DFT results

r2SCAN+D3(BJ) predicts that SnBr₂I₂ (space group C2/c, no. 15) (under 2 GPa pressure) has a first-shell Sn bond distance (max.) of 2.655 Å and a volume strain εV of -14.89 %. DFT (r2SCAN) predicts that CuNb₂Hf (space group P4/mmm, no. 123) has a formation energy per atom of 0.11 eV atom⁻¹. hybrid DFT (HSE06) predicts that ordered PbSe₀.₈Te₀.₂ (space group P3m1, no. 156) (constrained to the Hg₅Se₄Te lattice) has a calculated bandgap energy of 0.00 eV. DFT (r2SCAN) gives CrZr₃Si₄C₈ (space group P1, no. 1) a magnetic moment of 0.11 Bohr magnetons per atom. HSE06@PBE gives AlBaGeH (space group P3m1, no. 156) (+1.5% strain along [0001], no Poisson relaxation) a calculated minimum direct energy gap of 1.636 eV. DFT (PBEsol) predicts that lithium tantalate (space group R3̄c, no. 167) has a harmonic average of the effective mass of holes over crystal directions of 1.699 m_0. DFT (r2SCAN) gives hafnium sesquioxide (space group C2/m, no. 12) (+1.5% strain along [010], no Poisson relaxation) a mean NN distance of 2.139 Å, a minimum first-shell distance around Hf of 2.107 Å and a first-shell Hf bond distance (max.) of 2.240 Å. AM05+SOC predicts that Co2RuNi2Al5 (space group P4mm) has a magnetic moment of 0.02 Bohr magnetons per atom. rVV10 gives C2H6Hg2O6Te2 (space group C2/c) (at 6 GPa) an average electron effective mass of 0.51 m_0. mBJ gives brannerite-type zinc metavanadate (space group C2/m, no. 12) (+2% strain along [001], no Poisson relaxation) a harmonic average of the effective mass of holes over crystal directions of 1.585 m_0. rev-vdW-DF2 gives CuBa₂O₂Cl₂ (space group I4/mmm, no. 139) a V/N of 19.7 Å³/atom. r2SCAN+rVV10 gives chromium diantimonide (space group Pnn2, no. 34) a near-Fermi-level density of states (DOS, window half-width ≈ 0.4 eV) of 0.300 states/eV per atom and a maximum local spin moment of 3.160 Bohr magnetons. As measured, CrSb2 (marcasite, Pnnm) has an ordered moment of 1.94 μB (for Cr, neutron diffraction). MACE-MPA-0 (machine-learned potential) predicts that Co₃Fe₄ (space group I4/mmm, no. 139) has a V/N of 11.7 Å³/atom. DFT (r2SCAN) gives Hg₂CdMgSe₄ (space group P1̄, no. 2) a harmonic average of the effective mass of holes over crystal directions of 0.823 m_0. DFT (PBEsol) predicts that CoSc₅ (space group C2/m, no. 12) (ε_biax = +0.5% in the (001) plane) has a near-Fermi-level density of states (DOS, window half-width ≈ 0.2 eV) of 1.307 states/eV per atom, a strain energy of 0.340 meV/atom and a direction-averaged in-plane stress σip (positive for tension) of 0.664 GPa. DFT (LDA) predicts that CdSnPb₂Te₄ (space group R3m, no. 160) (ordering with R3m symmetry, 30% of pairs unlike) (remark: doubtful: it includes the strain energy of another functional's geometry) has a formation energy per atom of -0.30 eV atom⁻¹.